PBEsol predicts that Cu2GeSe3 (space group P31m, No. 157) has a volume of 21.4 Å³/atom. Experimentally, Cu2GeSe3 (Cc) has a volume of 21.48 Å³/atom (293 K, diffraction).

LDA gives Cs4SeTe (space group P4/mmm, No. 123) a theoretical band gap of 1.80 eV.

PBEsol gives ScBiS2 (space group C2/c) a volume of 23.9 Å³/atom.

HSE06 predicts that CaIrRh (space group Imma) (remark: without LO-TO splitting) has a highest zone-center phonon of 239 cm-1.

HSE06 gives the Sc-Co-Zn compound ScCoZn (space group Imma, No. 74) a bulk modulus of 119 GPa.

LDA gives half-Heusler ZrCoBi (ε_[110] = +2%, uniaxial) a volume of 19.0 Å³/atom.

PET-MAD-S 1.6 (machine-learned potential) predicts that the francium lithium thallium chloride Fr2LiTl3Cl6 (space group Amm2, No. 38) has a volume of 36.9 Å³/atom.

BLYP gives the V-W compound VW3 (space group P4/mmm, No. 123) a density of states within about 0.2 eV of the Fermi level of 0.430 states/eV per atom and a mean Fermi velocity of 6.856 10⁵ m/s.

LDA gives RbK2Cu3As2 (space group R-3m) (remark: doubtful) a static dielectric constant of 12.3.

r2SCAN predicts that Hg2Ge2P3Sb (space group C2, No. 5) has a density of 6.455 g/cm³, a mean distance to the nearest neighbour of 2.433 Å, a lattice constant a of 12.61 Å, a lattice constant b of 5.865 Å, a lattice constant c of 5.933 Å and a β of the conventional cell of 116.8 °.

AM05 predicts that Nb2MoPt (space group P4/mmm) (on the lattice of Nb2MoCu) has a density of states within about 0.2 eV of the Fermi level of 0.893 states/eV per atom and a mean Fermi velocity of 3.912 10⁵ m/s.

r2SCAN+D3(BJ) gives NiAs-type MgSe (space group P63/mmc) (+0.75% biaxial strain in the (0001) plane) a volume of 20.3 Å³/atom.

r2SCAN gives the cesium rubidium scandium oxide CsRbSc2O4 (space group P-6m2, No. 187) a static dielectric constant of 19.6.

HSE06 gives SrMo2Si2C (space group P4/mmm, No. 123) a theoretical band gap of 0.00 eV.

rVV10 predicts that the molybdenum tin sulfide Mo2SnS6 (space group P-3m1, No. 164) has a lowest optical phonon at the zone centre (negative if imaginary) of 26.74 cm⁻¹.

PBEsol gives the gallium aluminum nitride GaAlN2 (space group P3m1, No. 156) (at 9 GPa) a change in volume of -4.126 %.

PET-OMat-S (machine-learned potential) gives the yttrium copper sulfide YCuS2 (space group P2/m, No. 10) (remark: without LO-TO splitting) a highest zone-center phonon of 323 cm-1.

LDA predicts that HfVSe2Te2 (space group P2/m) has a magnetic moment of 0.10 μB/atom.

PET-OMat-S (machine-learned potential) gives PBiO5 (space group C2/c, No. 15) (remark: without LO-TO splitting) a highest zone-center phonon of 971 cm-1.

SOGGA gives Mg7Zn (space group Fm-3m) a volume of 21.2 Å³/atom.

PBEsol+DMFT predicts that the Zr-Co-Pt-Zn compound ZrCoPtZn (space group F-43m, No. 216) (lattice parameters set to ZrCoNiZn values) has a largest lasting moment of a d shell in the paramagnet of 0.566 μB, a largest instantaneous moment of a d shell of 1.455 μB and a mass enhancement of the quasiparticles of 1.850.

LDA predicts that Sn3SiGe4 (space group Cm, No. 8) (at 1.5 GPa) has a theoretical band gap of 0.00 eV.

PET-OMAD-S (machine-learned potential) gives hcp Pb (space group P63/mmc, No. 194) (initial structure: C2/m) an elastic Debye temperature of 88.37 K. When Pb (phase not stated) is measured, the Debye temperature is 88 K (14 to 573 K, calorimetric, fit over the temperature range).

HSE06 gives the lanthanum cobalt boride LaCo2B2 (space group I4/mmm, No. 139) (at 6 GPa) a volume of 12.5 Å³/atom.

PBEsol gives the rubidium potassium gold phosphide RbKAuP (space group P21/m, No. 11) (remark: doubtful) a static dielectric constant of 13.2.

PBEsol gives the titanium tantalum copper carbide TiTaCuC (space group R3m, No. 160) (lattice parameters set to TiTaAuC values) a resistivity times mean free path, ρλ (in the basal plane) of 25.02 10⁻¹⁶ Ω m² and a resistivity times mean free path, ρλ (along c) of 40.40 10⁻¹⁶ Ω m².

PBEsol gives Ti6BP2 (space group P-62m, No. 189) a volume of 13.6 Å³/atom.

HSE06 predicts that CsLiZnSe2 (space group I-4m2) has a theoretical band gap of 2.99 eV.

PBEsol predicts that γ-WO3 (uniaxially strained by +3% along [010], zero transverse strain) has a lowest optical phonon at the zone centre (negative if imaginary) of 48.67 cm⁻¹.

r2SCAN gives Ni2AgGa (space group I4/mmm) a lowest optical phonon at the zone centre (negative if imaginary) of 142.9 cm⁻¹.

DSH gives KVOBr3Cl (space group P1, No. 1) (ε_biax = +1.5% in the (001) plane) a theoretical band gap of 3.59 eV.

r2SCANh predicts that CaSO4 (space group Pmn21, No. 31) has a theoretical band gap of 7.68 eV.